First-principles data

r2SCAN meta-GGA gives Ca7La in Fm-3m (treated as non-magnetic) a volume of 42.5 Å³ per atom.
r²SCAN+rVV10 predicts that Pb2SeS in R-3m has a volume of 27.6 Å³ per atom.
r2SCAN meta-GGA gives Ni2ScSi3 in I4/mmm a volume of 14.0 Å³ per atom.
r²SCAN+rVV10 gives Mg4Se3Te in P-43m a volume of 27.8 Å³ per atom.
r2SCAN meta-GGA gives FeIr3Y2 in P63/mmc a volume of 17.6 Å³ per atom.
In the lab, OSnYb3 (Pm-3m) shows a volume of 22.63 Å³/atom (diffraction). r²SCAN+rVV10 predicts that inverse perovskite OSnYb3 has a volume of 21.2 Å³ per atom.
r²SCAN+rVV10 predicts that Cd2HgTe3 in Cc has a volume of 34.6 Å³ per atom.
r2SCAN meta-GGA predicts that CaGaSn in P63/mmc has a volume of 25.6 Å³ per atom.
r2SCAN meta-GGA predicts that AsCrFe in P-62m has a volume of 14.5 Å³ per atom.
HSE06 hybrid DFT predicts that LiNi3AlO5 in Cm has a volume of 8.6 Å³ per atom.
r2SCAN meta-GGA predicts that CuTe2Y in P3m1 has a volume of 28.2 Å³ per atom.
When Li2TiO3 (C2/c) is measured, the volume is 8.86 Å³/atom (diffraction). r2SCAN meta-GGA predicts that monoclinic lithium metatitanate has a volume of 8.8 Å³ per atom.
r2SCAN meta-GGA predicts that C2GaHf3 in P63/mmc has a volume of 15.0 Å³ per atom.
r2SCAN meta-GGA gives BiZr5 in P21/m (treated as non-magnetic) a volume of 23.3 Å³ per atom.
r2SCAN meta-GGA gives Mg4SSe2Te in I-42m a volume of 27.0 Å³ per atom.
r2SCAN meta-GGA predicts that CMn3Sn in Pm-3m has a volume of 13.7 Å³ per atom.